DFT results

| compound | space group | method | bulk modulus K [GPa] | measured |
|---|---|---|---|---|
| LiN4Ta3 | Pnnm | DFT (r2SCAN) | 290 | - |
| CoGa4TaV4 | P4/m | DFT (r2SCAN) | 140 | - |
| BaOs2O6 | Fm-3m | DFT (r2SCAN) | 219 | - |
| B1 OSr | - | DFT (r2SCAN) | 94 | bulk modulus = 91.3 GPa (powder) |
| InOsRe2Ta2 | P-3m1 | DFT (r2SCAN) | 269 | - |
| LiMn3O8Y | Cm | r2SCAN+U | 119 | - |
| P2SZn4 | P42/nmc | r2SCAN+rVV10 | 78 | - |
| Li2NbO3 | Immm | DFT (r2SCAN) | 149 | - |
| O8P2V3 | C2/m | r2SCAN+U | 153 | - |
| Al2MnNi2 | I4mm | DFT (r2SCAN) | 138 | - |
| RbNbO3 | P4mm | DFT (r2SCAN) | 62 | - |
| CrCs4FK4N9O5 | P1 | r2SCAN+rVV10 | 20 | - |